How well do first-principles methods describe K4Ge(P2S6)2 (C2/c)?

Volume. Experiment gives 25.91 Å³/atom (293 K, diffraction). Calculations give 28.79 Å³/atom with DFT-PBE, 26.78 Å³/atom with r²SCAN0, 26.08 Å³/atom with HSEsol, 26.27 Å³/atom with SCAN, 25.32 Å³/atom with vdW-DF-cx, 26.76 Å³/atom with DFT-r2SCAN, 28.35 Å³/atom with DFT-HSE06, 25.63 Å³/atom with DFT-PBEsol, 24.89 Å³/atom with vdW-DF3-opt2, 28.29 Å³/atom with PBE0, 23.3 Å³/atom with DFT (LDA), 28.51 Å³/atom with AM05, 24.43 Å³/atom with revPBE+D3 and 28.41 Å³/atom with BEEF-vdW.